Calculated properties

Ag5CuSn2 (Pmm2), -1.5% biaxial strain in the (001) plane by DFT-PBEsol -> maximum first-shell Ag–neighbour separation r_max 3.060 angstrom, out-of-plane strain ε_⊥ for the (001) orientation 2.149 %
hexagonal tantalum aluminum carbide (Ta3Al3C5) (P6_3/mmc), uniaxial strain ∥ [1-100]: -1% by DFT-PBEsol -> average strain perpendicular to the loading direction 0.295 %
LuAl3O6 (R3) by DFT-PBE -> theoretical density 5.951 g cm⁻³, average nearest-neighbour interatomic distance 1.915 angstrom, lattice parameter along the a axis 5.040 angstrom
CoClI, sheet by DFT-HSE06 -> net spin moment 1.00 Bohr magnetons per atom
tetragonal strontium lanthanum gallium oxide (SrLaGaO4) (I4mm), (110) in-plane biaxial strain of +1.5% by vdW-DF-cx -> CBM effective mass 0.77 m₀
InGaNSb (P3m1) by DFT (LDA) (remark: doubtful) -> mean Fermi speed 4.349 10⁵ m/s
Cd5Hg2S7 (R3m) by PET-OMat-S (machine-learned potential) -> bulk modulus B 52 GPa
monoclinic indium gallium aluminum oxide (In2GaAlO6) (Cm), (100) biaxial strain, ε_∥ = -3.6%, ε_⊥ = 0 by DFT-PBEsol (remark: doubtful: two programs disagree under PBEsol) -> energy difference ΔE with respect to the unstrained lattice 34.58 meV atom⁻¹
orthorhombic CsCNSe (Pnma) by DFT-PBEsol -> formation enthalpy -0.34 eV/atom
cubic BN, (001) in-plane biaxial strain of -1% by MACE-MPA-0 (machine-learned potential) -> average volume per atom 5.9 Å³ per atom; vs measured: unstrained BN (F-43m): volume 5.91 Å³/atom (diffraction)
W (Im-3m) by GFN1-xTB (tight binding) -> shear modulus (VRH average) 133.5 GPa, Hill Young's modulus E_H 346.2 GPa, elastic stiffness c11 420.5 GPa, elastic stiffness c12 215.4 GPa, elastic stiffness c44 159.2 GPa; vs measured: shear modulus 160.2 GPa (295 K, Voigt-Reuss-Hill average of ultrasonic elastic constants), Young's modulus 410 GPa (bcc), C11 502 GPa (single crystal, 298 K), C12 204.53 GPa (bcc, single crystal, 300 K, adiabatic), C44 151.5 GPa (single crystal)
orthorhombic scandium aluminum nitride (ScAlN2) (Pna2_1) by DFT-PBE (remark: doubtful) -> energy relative to the P-3m1 phase -18.55 meV atom⁻¹
1T-PtTe2, (10-10) in-plane biaxial strain of -1% by PBE+D3(BJ) -> density of states within about 0.2 eV of the Fermi energy 0.435 states/eV per atom, energy difference ΔE with respect to the unstrained lattice 2.010 meV atom⁻¹, avg. in-plane stress (+ = tension) -1.299 GPa
MgZnSe2 (P3m1) by SevenNet-0 (machine-learned potential) -> elastic stiffness c44 15.77 GPa, Poisson's ratio ν_H in the Hill approximation 0.335, longitudinal sound speed in the polycrystalline material 4.290 km s⁻¹, polycrystalline transverse sound velocity 2.138 km s⁻¹, θ_D from elastic constants 243.2 K
trigonal HgTiCO (P3m1) by DFT-PBEsol -> min. optical phonon freq. at Γ (imag. as negative) -43.84 cm^-1
Cd2Zn3S5 (R3m), -1% biaxial strain in the (11-20) plane by mBJ -> harmonic average of the effective mass of holes over crystal directions 0.724 m₀
tetragonal scandium indium nitride (ScInN2) (P4/mmm), +1% [110] uniaxial strain, lateral dimensions fixed by LAK -> CBM effective mass 0.14 m₀
tetragonal tungsten ruthenium nitride (WRuN) (P4/nmm), uniaxial strain ∥ [100]: -1.2% by DFT-r2SCAN -> cell length c 8.749 angstrom, theoretical density 14.46 g cm⁻³, average nearest-neighbour interatomic distance 2.297 angstrom, shortest N nearest-neighbour distance 2.110 angstrom, maximum first-shell N–neighbour separation r_max 2.226 angstrom, average strain perpendicular to the loading direction 0.363 %
NaLaSn2O6 (Pmm2) by MACE-MPA-0 (machine-learned potential) -> bulk modulus B 145 GPa
AuGaSTe (R3m) by PET-OMAD-S (machine-learned potential) -> elastic stiffness c44 7.90 GPa
orthorhombic Hf-Ti compound HfTi8 (Amm2), (001) in-plane biaxial strain of -1% by DFT-PBEsol -> lattice parameter along the a axis 2.799 angstrom, unit-cell parameter b 4.507 angstrom, cell length c 23.87 angstrom, theoretical density 6.194 g cm⁻³, average nearest-neighbour interatomic distance 2.673 angstrom, shortest Hf nearest-neighbour distance 2.661 angstrom
orthorhombic Hf2ZrGeO8 (Pmm2) by DFT-PBE -> formation enthalpy -2.82 eV/atom
hexagonal molybdenum rhenium sulfide (MoReS4) (P-6m2) by DFT (LDA) -> density of states within about 0.2 eV of the Fermi energy 0.518 states/eV per atom
PbPtHfO4 (I4mm) by rVV10 -> formation enthalpy -1.58 eV/atom